MACE-MPA-0 (machine-learned potential) gives NiAs-type lanthanum monoiodide a mean atomic volume of 33 Å³ per atom. In experiments on it, the volume is 32.46 Å³/atom (diffraction). MACE-MPA-0 (machine-learned potential) predicts that Ta3Al (P63/mmc) has a mean atomic volume of 17 Å³ per atom. GGA-PBE gives rock-salt calcium sulfide (at 2 GPa) a mean atomic volume of 23 Å³ per atom. When CaS (Fm-3m) at ambient pressure is measured, the volume is 23.03 Å³/atom (diffraction). GGA-PBEsol gives hcp Sc (P63/mmc) (at 1.5 GPa) a mean atomic volume of 23 Å³ per atom. Experiment gives Sc (P63/mmc) at ambient pressure a volume of 24.81 Å³/atom (diffraction). GGA-PBEsol gives Pt (Fm-3m) (at 5 GPa) a mean atomic volume of 15 Å³ per atom. When Pt (Fm-3m) at ambient pressure is measured, the volume is 15.09 Å³/atom (diffraction). PET-OMAD-S (machine-learned potential) predicts that RbK3Cl4 (Pm-3m) has a mean atomic volume of 32 Å³ per atom. GGA-PBEsol gives NaAg2 (Fd-3m) (+1% biaxial strain in the (001) plane) a mean atomic volume of 20 Å³ per atom. Experimentally, unstrained NaAg2 (Fd-3m) has a volume of 20.72 Å³/atom (diffraction). GGA-PBEsol predicts that SnSi2 (I41/amd) has a mean atomic volume of 19 Å³ per atom. PBE+D4 predicts that brucite MgH2O2 (P-3m1) has a mean atomic volume of 8 Å³ per atom. As measured, it has a volume of 8.20 Å³/atom (diffraction). PBE+D3 gives GaAl2P2As (I-4m2) a mean atomic volume of 22 Å³ per atom. GGA-PBEsol predicts that α-alane has a mean atomic volume of 8 Å³ per atom. When AlH3 (Pnnm) is measured, the volume is 9.52 Å³/atom (293 K, diffraction). PET-OMat-S (machine-learned potential) predicts that AgCuIn (F-43m) has a mean atomic volume of 20 Å³ per atom. GGA-PBEsol predicts that HfSiC2 (P3m1) (+3% uniaxial strain along [1-100]) has a mean atomic volume of 13 Å³ per atom. PET-OMAD-S (machine-learned potential) gives SrCu2Si2 (I4/mmm) a mean atomic volume of 17 Å³ per atom. Experimentally, it has a volume of 17.64 Å³/atom (diffraction). GFN1-xTB (tight binding) predicts that rock-salt lead telluride (Fm-3m) has a mean atomic volume of 30 Å³ per atom. In the lab, it shows a volume of 33.73 Å³/atom (diffraction). GGA-PBEsol predicts that CsCl-type MgAu has a mean atomic volume of 17 Å³ per atom. In experiments on MgAu (Pm-3m), the volume is 17.31 Å³/atom (diffraction).